compound; symmetry; functional; remark; result; lab value
NiPt2Cu; P4/mmm; r2SCAN; -; "number of 3d electrons per nickel atom in filled states 8.7; occupied Ni 3d band center relative to the Fermi level -1.86 eV; number of 5d electrons per platinum atom in filled states 9.1; occupied Pt 5d band center relative to the Fermi level -3.34 eV; number of 3d electrons per copper atom in filled states 9.7; occupied Cu 3d band center relative to the Fermi level -2.45 eV"; -
BaZnWF7; P21/c; r²SCAN+U; -; "NN Zn–F separation 1.92 angstrom; NN W–F separation 2.04 angstrom; NN Ba–F separation 2.64 angstrom"; -
Sc3FeAg; P21/m; r2SCAN; -; magnetic moment per atom 0.07 μB per atom; -
BaAg6Ge2; P4/mmm; r2SCAN; -; "absorption cross section per particle volume (C_abs/V) for a small sphere immersed in water, 400 to 700 nm 21 μm²/μm³; absorption cross section per particle volume (C_abs/V) for a small sphere immersed in water, 700 to 1350 nm 6.8 μm²/μm³"; -
Nb3MoTe8; Pm; r²SCAN+rVV10; -; "Nb 4d PDOS at EF (states/eV/Nb atom) 0.46; Mo 4d PDOS at EF (states/eV/Mo atom) 0.53; Te 5s PDOS at EF (states/eV/Te atom) 0.004; Te 5p PDOS at EF (states/eV/Te atom) 0.090"; -
ZrZnGe; I4/mmm; r2SCAN; -; "NN Zr–Ge separation 2.71 angstrom; NN Zn–Ge separation 2.74 angstrom"; -
cryolite-type sodium hexafluorogallate; -; r2SCAN; -; C46 -2.3 GPa; -
LaAuOS; Cmme; r2SCAN; -; energy separation ΔE to the next valence band 0.85 eV; -
TiNb2Pd; F-43m; r2SCAN; -; "real part of the dielectric function at 633 nm -16; dielectric loss factor ε″ at 633 nm wavelength 54"; -
Y2Rh3Ga; R-3m; r2SCAN; metallic, and in good metals electrons carry most of the heat; "electronic thermal conductivity κe at room temperature estimated using the Wiedemann-Franz law 29 W/mK; Pugh's ratio B/G 2.73; longitudinal sound velocity 4.92 km/s; transverse sound velocity 2.44 km/s; mean sound speed 2.74 km/s; Debye temperature (ΘD) 313 K; κL,min 0.80 W/mK"; -
KCd2P3O10; P21/m; r2SCAN; -; "number of 3p electrons per potassium atom in filled states 6.0; DOS-weighted average of E − E_VBM over occupied K 3p states -11.03 eV; number of 4d electrons per cadmium atom in filled states 10; DOS-weighted average of E − E_VBM over occupied Cd 4d states -5.83 eV; number of 3p electrons per phosphorus atom in filled states 1.1; DOS-weighted average of E − E_VBM over occupied P 3p states -5.41 eV"; -
Nb2SiC; P63/mmc; r2SCAN; -; "Nb 4d PDOS at EF (states/eV/Nb atom) 0.42; Si 3p PDOS at EF (states/eV/Si atom) 0.21; C 2p PDOS at EF (states/eV/C atom) 0.087"; -
Na8TiP4; Fd-3m; r2SCAN; -; "mean net atomic charge of Na from Bader analysis 0.80 e; mean net atomic charge of Ti from Bader analysis 1.48 e; mean net atomic charge of P from Bader analysis -1.97 e"; -
BaSnB12; Fm-3m; HSE06; -; "calculated smallest valence-to-conduction band separation at the same k-point 0.85 eV; calculated Eg^SOC 0.86 eV; calculated SOC-corrected minimum direct gap 0.86 eV"; -
C12H12N2O8U; P-1; r²SCAN+rVV10; -; V/N 9.7 A^3/atom; volume = 10.22 Å³/atom (210 K, diffraction)
TiNbPd14; P4/mmm; r2SCAN; -; "Im ε_inter at ħω = 0.5 eV 72; Im ε_inter at ħω = 0.75 eV 47; Im ε_inter at ħω = 1 eV 34; Im ε_inter at ħω = 1.25 eV 32; Im ε_inter at ħω = 1.5 eV 53; Im ε_inter at ħω = 2 eV 34"; -